{"formula": "V9Si8O23F4", "sg": "P-1", "xc": "DFT-HSE06", "theoretical direct gap E_g^dir [eV]": 3.65}
{"formula": "mcconnellite (CuCrO2)", "xc": "r²SCAN+U", "theoretical direct gap E_g^dir [eV]": 2.65, "measured": "smallest direct gap 3.24 eV (powder, 295 K, diffuse reflectance)"}
{"formula": "Cs2BaI4", "sg": "I-42d", "xc": "DFT-HSE06", "theoretical direct gap E_g^dir [eV]": 4.65}
{"formula": "As2O3", "sg": "R3m", "xc": "HSE06+D3", "theoretical direct gap E_g^dir [eV]": 4.45, "D_calc [g/cm³]": 3.72, "E_hull (compound itself excluded from the hull) [meV/atom]": 81, "measured": "As2O3 (arsenolite (cubic), Fd-3m): density 3.865 g/cm³ (298 K); As2O3 (monoclinic, P21/c): band gap 4.0 eV"}
{"formula": "Cu3RuO5", "sg": "P4/nmm", "xc": "DFT-r2SCAN", "theoretical direct gap E_g^dir [eV]": 0.28}
{"formula": "K3TlAt4", "sg": "P6_3/mmc", "xc": "DFT-HSE06", "theoretical direct gap E_g^dir [eV]": 3.61}
{"formula": "NbBO4", "sg": "I4_1/a", "xc": "DFT-HSE06", "theoretical direct gap E_g^dir [eV]": 4.11}
{"formula": "fluorite-type MgF2", "sg": "Fm-3m", "xc": "DFT-HSE06", "theoretical direct gap E_g^dir [eV]": 9.41, "measured": "MgF2 (P42/mnm): optical gap 11.8 eV (single crystal, approximate one-photon absorption edge)"}
{"formula": "Li2MnRh2O5", "sg": "P3m1", "xc": "r²SCAN+U", "theoretical direct gap E_g^dir [eV]": 1.73}
{"formula": "Be7C2N2", "sg": "Fd-3m", "xc": "DFT-HSE06", "theoretical direct gap E_g^dir [eV]": 2.31}
{"formula": "Cu3SF", "sg": "P31c", "xc": "HSE06+D3", "theoretical direct gap E_g^dir [eV]": 1.57, "D_calc [g/cm³]": 5.71}
{"formula": "NaAlH4", "sg": "Imma", "xc": "DFT-HSE06", "theoretical direct gap E_g^dir [eV]": 6.17}
{"formula": "Cu2P4S11", "sg": "C2", "xc": "DFT-r2SCAN", "theoretical direct gap E_g^dir [eV]": 1.68}
{"formula": "La2MoO6", "sg": "P-1", "xc": "DFT-HSE06", "theoretical direct gap E_g^dir [eV]": 2.12, "theoretical band gap including spin-orbit coupling [eV]": 2.10, "measured": "La2MoO6 (I-42m): band gap 3.65 eV (powder, absorption edge from reflection spectrum)"}
{"formula": "CsPdF4", "sg": "C2/c", "xc": "DFT-HSE06", "theoretical direct gap E_g^dir [eV]": 2.50}
{"formula": "AlRh3O6", "sg": "R3", "xc": "DFT-HSE06", "theoretical direct gap E_g^dir [eV]": 3.24}